rhombohedral TaCuO<sub>3</sub> (R-3c, No. 167); r2SCAN; density: 8.83 g/cm³; energy above competing phases: 80 meV/atom; cohesive energy: 6.28 eV/atom
CuInSnSe4 (I-4); HSE06; calculated least direct gap: 1.28 eV
hexagonal Be<sub>2</sub>MoC<sub>2</sub> (P6<sub>3</sub>/mmc, No. 194); PBE; density: 5.63 g/cm³; energy above competing phases: -4 meV/atom; cohesive energy: 6.09 eV/atom; states at Fermi level: 0.11 per eV per atom
rhombohedral TiFe<sub>2</sub>MnO<sub>6</sub> (R3, No. 146); r2SCAN+U; energy above competing phases: 28 meV/atom
monoclinic Cs<sub>2</sub>GeSe<sub>3</sub> (C2/m, No. 12); PBE; net magnetic moment: 0.00 μB per atom
cubic ordered TlBr<sub>0.5</sub>Cl<sub>0.5</sub> (Fm-3m, No. 225); r2SCAN; volume: 30.1 Å³ per atom
trigonal V<sub>8</sub>O<sub>7</sub>F<sub>2</sub> (P-3m1, No. 164); r2SCAN+rVV10; density: 5.43 g/cm³; cohesive energy: 5.99 eV/atom
rhombohedral Ga<sub>2</sub>PtMn<sub>2</sub> (R-3m, No. 166); r2SCAN+rVV10; volume: 14.4 Å³ per atom
CsPd6S3 (Cmmm); r2SCAN; formation energy: -0.43 eV per atom
triclinic PdS<sub>6</sub>Br<sub>2</sub> (P-1, No. 2); HSE06 with spin-orbit coupling; excess of the least direct gap over the band gap by HSE06 with spin-orbit coupling: 0.00 eV; narrowing of HSE06's band gap by spin-orbit coupling: 0.00 eV
hexagonal AlTi<sub>2</sub>B<sub>2</sub> (P-6m2, No. 187); r2SCAN; formation energy: -0.83 eV per atom
monoclinic Ru<sub>4</sub>SbTe<sub>7</sub> (Pm, No. 6); vdW-DF-cx; volume: 22.7 Å³ per atom
LaAuO2F2 (C2/c); r2SCAN; formation energy: -2.31 eV per atom
cubic ReYCaH<sub>6</sub> (F-43m, No. 216); r2SCAN; density: 5.80 g/cm³; energy above competing phases: -84 meV/atom; cohesive energy: 3.73 eV/atom
B2C2N (R-3m); r2SCAN; density: 3.23 g/cm³; energy above competing phases: 236 meV/atom; cohesive energy: 6.83 eV/atom; states at Fermi level: 0.13 per eV per atom
cubic AgKCs<sub>2</sub>Cl<sub>6</sub> (Fm-3m, No. 225); r2SCAN+rVV10; largest atomic moment: 0.64 μB; magnetisation: 0.00 T; lead of parallel spins over the best other order: -16 meV per magnetic atom
monoclinic LaCO (C2/m, No. 12); HSE06; calculated least direct gap: 4.42 eV
tetragonal Ag<sub>3</sub>Ti<sub>2</sub> (I4/mmm, No. 139), treated as non-magnetic; r2SCAN; shear modulus: 41 GPa; Young's modulus: 110 GPa
tetragonal Ga<sub>2</sub>Mg<sub>2</sub>La (I4/mmm, No. 139); r2SCAN; formation energy: -0.52 eV per atom
hessite (Ag<sub>2</sub>Te); r2SCAN+rVV10; bulk modulus: 65 GPa [experimental value: bulk modulus 66.48 GPa (monoclinic beta-Ag2Te, powder, 300 K, high-pressure XRD)]
orthorhombic CrNd<sub>2</sub>N<sub>3</sub> (Immm, No. 71); PBE; volume: 14.4 Å³ per atom
cubic Rh<sub>3</sub>Mg<sub>2</sub>La<sub>5</sub> (I2<sub>1</sub>3, No. 199), treated as non-magnetic; r2SCAN; formation energy: -0.58 eV per atom
orthorhombic SBrF<sub>6</sub>B (Pnma, No. 62); r2SCAN+D4; density: 2.71 g/cm³; energy above competing phases: 34 meV/atom
CrWF6 (R-3); r2SCAN with spin-orbit coupling in second variation; orbital moment of the most magnetic atom in r2SCAN: -0.014 μB
monoclinic BaYBO<sub>6</sub>C (P2<sub>1</sub>/m, No. 11); r2SCAN; bulk modulus: 80 GPa
monoclinic CoAsO<sub>4</sub> (P2<sub>1</sub>/c, No. 14), treated as non-magnetic; PBE; volume: 9.3 Å³ per atom
orthorhombic RuWP (Pnma, No. 62); PBE; net magnetic moment: 0.00 μB per atom
monoclinic GdLiO<sub>2</sub> (C2/m, No. 12); r2SCAN; volume: 11.5 Å³ per atom
monoclinic W<sub>2</sub>ZrMn<sub>2</sub>I<sub>14</sub> (C2, No. 5); r2SCAN+U+rVV10; density: 5.56 g/cm³
tetragonal CuMn<sub>2</sub>Ge (P4/mmm, No. 123); r2SCAN; lead of parallel spins over the best other order: -53 meV per magnetic atom
tetragonal PdBaF<sub>4</sub> (I4/mcm, No. 140); r2SCAN+rVV10; calculated band gap: 1.90 eV
trigonal MnGeTe<sub>3</sub> (P-31m, No. 162); r2SCAN; net magnetic moment: 0.80 μB per atom